Sr3Al2O5Cl2 (P212121) by r²SCAN => volume 17.4 Å³/atom; vs experiment: volume = 17.43 Å³/atom (diffraction)
LiAgIn2Se4 (I-4) by r2SCAN+rVV10 => volume 26.7 Å³/atom
orthorhombic ordered Cs0.75Na0.25Ge (#63) by r²SCAN => volume 36.1 Å³/atom
CrTe2 (P63/mmc) by r2SCAN+rVV10 => volume 25.8 Å³/atom
CrCo2Ni6 (Fmmm) by r²SCAN => volume 10.8 Å³/atom
trigonal At1 Mn1 O6 Rb1 (#149) by r²SCAN => volume 16.6 Å³/atom
monoclinic Ga2 Sr3 Zn4 (#12) by r²SCAN => volume 24.9 Å³/atom
tetragonal N1 Ni1 Si1 Sr1 (#129) by r²SCAN => volume 15.5 Å³/atom
monoclinic C14H15BrN2O4 (#4) by r2SCAN+rVV10 => volume 10.0 Å³/atom
cubic H6 Na1 Ru1 Y1 (#216) by r²SCAN => volume 9.5 Å³/atom
tetragonal As1 Mg1 Rh1 (#129) by r²SCAN => volume 16.9 Å³/atom
orthorhombic Ag4 Ba3 Mg4 (#71) by r²SCAN => volume 28.7 Å³/atom
orthorhombic Ag1 K1 S3 U1 (#63) by r2SCAN+rVV10 => volume 24.6 Å³/atom
orthorhombic B2 Ba1 H11 N1 (#62) by r²SCAN => volume 9.8 Å³/atom
monoclinic ordered Cs0.4Rb0.6Cl (#12) by r2SCAN+rVV10 => volume 37.9 Å³/atom
monoclinic C2H10Cr2N2O7 (#15) by r2SCAN+U+rVV10 => volume 8.8 Å³/atom; vs experiment: volume = 9.43 Å³/atom (293 K, diffraction)
Cr2C (R-3m) by r²SCAN => volume 10.9 Å³/atom
monoclinic B4 Mn3 W1 (#6) by r²SCAN => volume 9.1 Å³/atom
hexagonal Au1 La1 Zn1 (#187) by r²SCAN => volume 23.4 Å³/atom
Cs4AgCa3F12 (Im-3m) by r²SCAN => volume 18.3 Å³/atom
trigonal Ca1 Ga2 Si2 (#164) by r²SCAN => volume 20.9 Å³/atom
monoclinic Am1 Cl4 Cs3 O2 (#15) by r2SCAN+rVV10 => volume 31.0 Å³/atom
monoclinic F6 H2 Li1 Pu1 (#14) by r²SCAN => volume 11.6 Å³/atom
LuRh3 (Pm-3m) by r²SCAN => volume 15.7 Å³/atom